Formula & Symmetry & System & Method & Remark & Result & measured \\
\hline
MgAgSb & Cmcm & compare: mixture & PBE & - & volume per atom (PBE) 23.17 Å^3/atom; formation energy (DFT-PBE) -0.164 eV/atom & MgAgSb (I-4c2): volume = 22.27 Å³/atom (diffraction) \\
hexagonal CsNiF3 & P63/mmc & compare: structure & PBE & - & volume per atom (PBE) 18.68 Å^3/atom; formation energy (DFT-PBE) -2.171 eV/atom; largest local magnetic moment in PBE 1.63 μ_B & volume = 17.60 Å³/atom (diffraction) \\
Tl2PtI6 & P4/mnc & compare: mixture & PBE & - & volume per atom (PBE) 38.88 Å^3/atom; formation energy (DFT-PBE) -0.393 eV/atom & - \\
BaAuO2Br & Ama2 & compare: mixture & PBE & - & volume per atom (PBE) 22.83 Å^3/atom; formation energy (DFT-PBE) -1.214 eV/atom & - \\
TmRu3B2 & P6/mmm & compare: mixture & PBE & 4f levels left out & volume per atom (PBE) 13.09 Å^3/atom; formation energy (DFT-PBE) -0.474 eV/atom & volume = 12.97 Å³/atom (diffraction) \\
c-Zr3N4 & - & compare: structure & PBE & - & volume per atom (PBE) 11.14 Å^3/atom; formation energy (DFT-PBE) -1.483 eV/atom & volume = 10.94 Å³/atom (diffraction) \\
Cs2Li5Zn2Cl11 & R3 & compare: mixture & PBE & - & volume per atom (PBE) 28.47 Å^3/atom; formation energy (DFT-PBE) -1.702 eV/atom & - \\
beta-Cu2P2O7 & C2/m & compare: mixture & PBE & - & volume per atom (PBE) 11.80 Å^3/atom; formation energy (DFT-PBE) -1.566 eV/atom; largest local magnetic moment in PBE 0.60 μ_B & volume = 10.91 Å³/atom (diffraction) \\
BaCo12B6 & R-3m & compare: mixture & PBE & - & volume per atom (PBE) 10.35 Å^3/atom; formation energy (DFT-PBE) -0.239 eV/atom; largest local magnetic moment in PBE 0.91 μ_B & - \\
CsYCdTe3 & R3m & compare: structure & PBE & - & volume per atom (PBE) 39.02 Å^3/atom; formation energy (DFT-PBE) -1.075 eV/atom & - \\
Cs2SrF4 & I4/mmm & compare: mixture & PBE & - & volume per atom (PBE) 24.95 Å^3/atom; formation energy (DFT-PBE) -3.184 eV/atom & - \\
Li2Cr2Si2O11 & P1 & compare: mixture & PBE & - & volume per atom (PBE) 14.68 Å^3/atom; formation energy (DFT-PBE) -2.217 eV/atom & - \\